* Fe4Ga3 (I4/mmm): r2SCAN+rVV10 calculated energy gap 0.00 eV
* delafossite silver indium oxide (R-3m), under uniaxial strain of +2% in the [11-20] direction, other dimensions fixed: SOGGA (remark: without LO-TO splitting) highest optical phonon frequency at Γ 590 cm^-1 [measured: unstrained AgInO2 (3-layer polytype, R-3m): highest zone-centre phonon 614 cm⁻¹ (powder, Raman)]
* tetragonal lanthanum orthovanadate: DD-PBE0 calculated energy gap 5.16 eV [measured: LaVO4 (monoclinic monazite, P21/c): band gap 3.4 eV (powder, 300 K, diffuse reflectance)]
* Li2CaCl2Br2 (Cmmm): HSE06 formation energy -2.03 eV atom⁻¹
* Ag3Pd (Pm-3m): HSE06 calculated energy gap 0.00 eV
* MoFe2Ni (P4/mmm), at 2.5 GPa: r2SCAN (remark: doubtful) length of lattice vector a 3.585 Å, c 3.675 Å, density ρ 9.363 g/cc, avg. NN distance rNN 2.535 Å, ⟨d⟩ from the Mo site to its 12 NNs 2.556 Å
* Ga2Se2Te (I4_1md), +0.5% strain applied along the [001] axis: r2SCAN-L calculated energy gap 1.94 eV
* AuGa2AlAs4 (I-42m): PET-OMAD-S (machine-learned potential) cell volume per atom 22.9 Å3/atom